Simulation summary

bond-order (force field) predicts that Cd2SeTe [P3m1, no. 156] (at 4 GPa) has a volume of 28.2 Å³/atom. As measured, Sn (I41/amd) has a volume of 27.06 Å³/atom (298 K, diffraction). r2SCAN+rVV10 predicts that Sn [Fm-3m, no. 225] has a volume of 26.9 Å³/atom. DFT (PBEsol) predicts that Si3GeSn2 [Imm2, no. 44] has a volume of 24.8 Å³/atom. Measurements on ZnS (P63mc) find a volume of 19.76 Å³/atom (10-layer polytype, diffraction). MACE-MPA-0 (machine-learned potential) predicts that 10H-ZnS (started as P63mc (form 1)) has a volume of 20.2 Å³/atom. SevenNet-0 (machine-learned potential) gives Ir4GeSi3 [R3] a volume of 14.0 Å³/atom. MACE-MPA-0 (machine-learned potential) predicts that Cs2AuSbI6 [P4/mmm, no. 123] has a volume of 45.4 Å³/atom. DFT (r2SCAN) gives BaSr2Ge3O9 [P4/mmm, no. 123] (+1.5% biaxial strain in the (110) plane) a volume of 11.6 Å³/atom. DFT (PBE) gives Pb2ZrTiO6 [I4/m, no. 87] (+1.5% biaxial strain in the (001) plane) a volume of 13.7 Å³/atom. PET-OMAD-S (machine-learned potential) gives InSc3AlN5 [Cm, no. 8] a volume of 10.9 Å³/atom. PET-MAD-S 1.6+D3(BJ) (machine-learned potential) predicts that Ge3SiO8 [C2, no. 5] (+1.6% biaxial strain in the (010) plane) has a volume of 14.4 Å³/atom. r2SCAN+D3(BJ)-ATM gives AgLi2F3 [Immm, no. 71] (at 4.5 GPa) a volume of 10.1 Å³/atom. Experiment gives BiSe (Fm-3m) a volume of 26.87 Å³/atom (diffraction). PBE+D3(BJ) gives nevskite (BiSe) a volume of 29.1 Å³/atom. Experiment gives SbNa3 (P63/mmc) a volume of 29.48 Å³/atom (diffraction). DFT (PBE) predicts that cubic SbNa3 has a volume of 26.7 Å³/atom. DFT (PBEsol) gives SnGeSi4 [Imm2, no. 44] (-2.25% biaxial strain in the (001) plane) a volume of 22.0 Å³/atom. DFT (PBEsol) gives LiPb2ReO6 [Fm-3m, no. 225] a volume of 12.2 Å³/atom. DFT (PBEsol) gives Si3Ge5 [Pm, no. 6] a volume of 21.8 Å³/atom.